Task: estimate the CHGNet 0.3.0 (machine-learned potential) result for InAlPAs (Pmm2).
Answer: atomic volume 24.7 Å³ per atom

Task: estimate the PBE result for MgCd3Zn2S6 (P3m1) (+1.5% uniaxial strain along [1-100]).
Answer: atomic volume 23.6 Å³ per atom

Q: What does PET-OMat-S (machine-learned potential) give for Hf₇V (P6̄m2)?
A: The atomic volume is 21.5 Å³ per atom.

Task: estimate the MACE-MPA-0 (machine-learned potential) result for InGaTeSe (Ima2).
Answer: atomic volume 29.5 Å³ per atom

Q: What does PBE give for Ga4AsP3 (P-43m) (+2.4% uniaxial strain along [110])?
A: The atomic volume is 21.8 Å³ per atom.

Q: What does r2SCAN give for Zn4ZrSb2As2 (P4/mmm) (+3% biaxial strain in the (001) plane)?
A: The atomic volume is 23.4 Å³ per atom.

Q: What does PBEsol give for Pb₃SiS (P3m1) (at 2 gigapascals)?
A: The atomic volume is 25.8 Å³ per atom.

Experimentally, unstrained Cr2O3 (R-3c) has a volume of 9.65 Å³/atom (diffraction).
Task: estimate the rigid-ion Morse (force field) result for α-chromia (-0.5% equibiaxial strain in (0001)).
Answer: atomic volume 9.8 Å³ per atom

Task: estimate the SevenNet-0 (machine-learned potential) result for Ba3Zr2O7 (I4/mmm).
Answer: atomic volume 16.7 Å³ per atom

Task: estimate the r2SCAN result for ZrCu (Pm3̄m) (-1.5% equibiaxial strain in (001)).
Answer: atomic volume 17.2 Å³ per atom

Task: estimate the PET-OMat-S (machine-learned potential) result for CoIr2PdSi4 (Pm) (at 12 GPa).
Answer: atomic volume 13.2 Å³ per atom

Q: What does PBE give for MgAlCH (P4/mmm)?
A: The atomic volume is 10.1 Å³ per atom.

Task: estimate the MACE-MPA-0 (machine-learned potential) result for ScZrGa2 (Pmmm).
Answer: atomic volume 18.8 Å³ per atom

In the lab, unstrained As2O5 (P212121) shows a volume of 12.07 Å³/atom (diffraction).
Task: estimate the PBEsol result for arsenic pentoxide (Fdd2) (-2.4% equibiaxial strain in (100)).
Answer: atomic volume 15.0 Å³ per atom

Q: What does LDA give for MgSn₄S₃Se₂ (Cm)?
A: The atomic volume is 23.5 Å³ per atom.

When K2S (Fm-3m) is measured, the volume is 33.65 Å³/atom (diffraction).
Task: estimate the PW91 result for K2S (P63/mmc).
Answer: atomic volume 29.5 Å³ per atom

Task: estimate the PBEsol result for Ba₃Ca (Fm3̄m).
Answer: atomic volume 49.8 Å³ per atom

When unstrained Li2W2O7 (P-1) is measured, the volume is 12.26 Å³/atom (diffraction).
Q: What does optB88-vdW give for Li2W2O7 (P-1) (+2% biaxial strain in the (001) plane)?
A: The atomic volume is 12.6 Å³ per atom.

Q: What does PET-MAD-S 1.6+D3(BJ) (machine-learned potential) give for CdZnSSe (Cm) (+1.5% equibiaxial strain in (010))?
A: The atomic volume is 23.9 Å³ per atom.

Q: What does PBEsol give for V4CrN5 (I4/m)?
A: The atomic volume is 8.5 Å³ per atom.

Q: What does PBE give for TiW (Cmmm) (uniaxial [001] strain of +3.6%)?
A: The atomic volume is 16.4 Å³ per atom.

Q: What does PBE+D3(BJ) give for Co₂SSe (P4mm)?
A: The atomic volume is 15.8 Å³ per atom.

Q: What does MACE-MPA-0 (machine-learned potential) give for ZrMoSi₄ (P2) (+0.8% equibiaxial strain in (010))?
A: The atomic volume is 15.1 Å³ per atom.

Task: estimate the SCAN result for Al3InSb2As2 (Pmm2).
Answer: atomic volume 27.1 Å³ per atom

In experiments on unstrained ZnS (F-43m), the volume is 19.09 Å³/atom (diffraction).
Q: What does Stillinger-Weber (force field) give for zinc-blende ZnS (F-43m) (-0.8% uniaxial strain along [110])?
A: The atomic volume is 19.7 Å³ per atom.

Experimentally, unstrained FeSe (P4/nmm) has a volume of 19.66 Å³/atom (295 K, diffraction).
Q: What does rev-vdW-DF2 give for FeSe (Cmme) (-1.2% biaxial strain in the (001) plane)?
A: The atomic volume is 18.1 Å³ per atom.

Task: estimate the BLYP result for LaYRh₆Sn₄ (P6/mmm).
Answer: atomic volume 21.3 Å³ per atom

Task: estimate the PET-OMat-S (machine-learned potential) result for B2 BeNi.
Answer: atomic volume 8.8 Å³ per atom

Q: What does LAK give for PbSrHf₂O₆ (P6̄m2)?
A: The atomic volume is 15.7 Å³ per atom.

When unstrained ZnGeP2 (I-42d) is measured, the volume is 20.05 Å³/atom (diffraction).
Task: estimate the PET-OMat-S (machine-learned potential) result for chalcopyrite ZnGeP2 (I-42d) (+1.5% uniaxial strain along [001]).
Answer: atomic volume 20.6 Å³ per atom

In the lab, unstrained Li8SnO6 (R-3) shows a volume of 8.77 Å³/atom (diffraction).
Q: What does PET-OMat-S (machine-learned potential) give for octalithium stannate (R3̄) (+1% equibiaxial strain in (101̄0))?
A: The atomic volume is 9.1 Å³ per atom.

Q: What does revPBE give for NbWMo (P3m1)?
A: The atomic volume is 16.7 Å³ per atom.